monoclinic copper tin germanide (Cu₁₀SnGe) (No. 12), at p = 6 GPa
functional: r2SCAN
density of states N(E) averaged over approximately E_F ± 0.4 eV: 0.269 states/eV per atom

hexagonal Ti₄C₂SSe (No. 187)
functional: HSE06
remark: without LO-TO splitting
highest-frequency Γ mode without LO–TO splitting: 612 1/cm

tetragonal Mg₂Zr₂Hg intermetallic (No. 139)
functional: r2SCAN
mass per unit volume: 6.560 g/cm³
mean nearest-neighbour (NN) spacing: 3.088 Å
a-axis lattice constant: 3.194 Å
lattice parameter c: 21.42 Å
mean Hg-site bond distance (CN = 12): 3.112 Å

orthorhombic niobium zirconium carbide (NbZr₂C) (No. 63), biaxial ε_∥ = +1%, (010) plane
functional: HSE06
density of states N(E) averaged over approximately E_F ± 0.2 eV: 0.693 states/eV per atom
strain energy: 2.967 meV/atom
average in-plane stress (tensile positive): 2.844 GPa

tetragonal Zr₆CB₅ (No. 123)
functional: TM
cell volume per atom: 14.2 Å^3/atom

Ta3Ru4Cu (Pmmm)
functional: LDA
remark: doubtful: it includes the strain energy of another functional's geometry
formation energy: -0.25 eV/atom

monoclinic Ta₂NbMo₅ intermetallic (No. 12)
functional: PBEsol
θ_D^el: 386.4 K

rhombohedral CdO (cadmium monoxide) (No. 160), uniaxial strain ε = -2% along [0001]
functional: B3LYP+SOC
cell volume per atom: 16.7 Å^3/atom
measured: unstrained CdO (Fm-3m): volume 12.94 Å³/atom (diffraction)